Ba2ZrTiO6 (#38), (100) in-plane biaxial strain of +2%, no out-of-plane cell relaxation by PET-MAD-S 1.6+D3(BJ) (machine-learned potential) => lowest zone-centre optic mode frequency (negative when imaginary) 84.46 cm-1
Zn2CdGa2GeO8 (Cm), -0.5% uniaxial strain along [010] by PBE => lattice parameter a 17.72 Å, b lattice parameter 3.183 Å, c 5.821 Å, ρ 5.917 g/cc, average nearest-neighbor distance 1.970 Å, minimum first-shell coordination distance d_min of Ga 1.864 Å
Zr4Ge3Sn (#156), +2.4% biaxial strain parallel to (0001) by PBEsol => calculated band gap 0.00 eV
InGaSe2 (#160) by PBE+D3(BJ) => lowest zone-centre optic mode frequency (negative when imaginary) 45.98 cm-1
TaW2ReSe8 (#25) by PBE+D3(BJ) => lattice parameter a 3.330 Å, b lattice parameter 12.45 Å, c 5.729 Å, ρ 9.554 g/cc, average nearest-neighbor distance 2.535 Å, minimum first-shell coordination distance d_min of Se 2.515 Å
Cu2ZnSnO4 (#99) by rev-vdW-DF2 => mean density of states in a window of roughly ±0.2 eV centred on E_F 0.303 states/eV per atom
CsCl-type cobalt monosilicide by HSE06 => largest atomic spin magnetic moment 1.017 μ_B
WMoO6, two-dimensional crystal by LDA (remark: doubtful) => ionization potential (IP) 9.14 eV
ZnO (zinc(II) oxide) (#136), at 3 GPa by SevenNet-l3i5 (machine-learned potential) => volume per atom 12.7 Å3/atom; vs expt.: ZnO (P63mc) at ambient pressure: volume = 11.90 Å³/atom (293 K, diffraction)
HfTiO4 (hafnium titanate) (#166) by r2SCAN => reciprocal of the direction-averaged inverse hole effective mass 0.646 m0
Cu3Au-type TaIr3 by PBE => volume per atom 15.1 Å3/atom; vs expt.: volume = 14.70 Å³/atom (diffraction)
Nb8Ni2SnSi (#89), +0.75% biaxial strain parallel to (110) by PET-MAD-S 1.6 (machine-learned potential) => volume per atom 17.0 Å3/atom
NdMn2Cu3Pb (#62) by PBE => lattice parameter a 8.691 Å, b lattice parameter 5.223 Å, c 10.83 Å
TiTa2NbC4 (Cmmm), +6.75% shear strain between [100] and [001] by PBE => mean density of states in a window of roughly ±0.2 eV centred on E_F 0.338 states/eV per atom
hexagonal GST124 by rev-vdW-DF2 => volume per atom 31.1 Å3/atom
ZrSiO4 (zirconium orthosilicate) (#216), at 1.5 GPa by PBEsol => volume per atom 23.1 Å3/atom; vs expt.: ZrSiO4 (I41/amd) at ambient pressure: volume = 10.88 Å³/atom (diffraction)
SnS2 (tin(IV) sulfide) (#194) by LDA (remark: doubtful: it relaxed to a cell whose proportions differ from the given one's by over 8%) => volume per atom 20.9 Å3/atom
VPbS2 (#194), -3% biaxial strain parallel to (11-20) by PBEsol (remark: doubtful) => mean density of states in a window of roughly ±0.2 eV centred on E_F 0.285 states/eV per atom
Cd4HgTe5 (#8) by MACE-MPA-0+D3(BJ) (machine-learned potential) => polycrystalline shear modulus in the Voigt-Reuss-Hill approximation 11.11 GPa, isotropic Young's modulus in the Voigt–Reuss–Hill (VRH) scheme 30.40 GPa
HfZrO4 (HZO) (#14) by MACE-MPA-0 (machine-learned potential) => volume per atom 13.0 Å3/atom
Rb5PI2 (#123), at 2 GPa by PET-OMAD-S+D3(BJ) (machine-learned potential) => volume per atom 42.5 Å3/atom
La2RuAlO6 (R-3) by SevenNet-l3i5 (machine-learned potential) => volume per atom 12.0 Å3/atom
Hf2N2O (C2/c), -3% biaxial strain in the (001) plane by PBEsol => total energy per atom referenced to zero strain 34.98 meV per atom, ⟨σ_∥⟩ (tension positive) -15.42 GPa
Fe2Co5Ni (#123), ε_[001] = +2%, uniaxial by MS2 => mean density of states in a window of roughly ±0.2 eV centred on E_F 0.793 states/eV per atom, near-E_F spin polarization -56.63 %, largest atomic spin magnetic moment 2.637 μ_B
GeSi5N8 (#166) by WC => calculated minimum direct energy gap 2.237 eV
CsBaSb4 (Pm) by PBE+D3 (remark: doubtful: it includes the strain energy of another functional's geometry) => formation enthalpy -0.52 eV/atom
MgAl2HfO6 (#123) by HSE06@PBE => calculated minimum direct energy gap 4.616 eV
ZnAl2Se4 (zinc aluminum selenide) (#121) by PET-OMAD-S (machine-learned potential) => volume per atom 23.4 Å3/atom; vs expt.: ZnAl2Se4 (I-4): volume = 23.58 Å³/atom (diffraction)
W2Mo2S7Se (#8), ε_[001] = -0.5%, uniaxial by MACE-MPA-0+D3(BJ) (machine-learned potential) => total energy per atom referenced to zero strain 0.363 meV per atom, uniaxial stress σ (positive in tension) -1.243 GPa
Si7C (Amm2), -1.2% biaxial strain in the (001) plane by PBEsol => calculated band gap 0.00 eV
tetragonal PTO, (001) in-plane biaxial strain of +2.4%, no out-of-plane cell relaxation by HSEsol => calculated minimum direct energy gap 3.416 eV
Sr2HfSiO6 (P4/mmm), at 5 GPa by r2SCAN (remark: doubtful) => reciprocal of the direction-averaged inverse hole effective mass 1.291 m0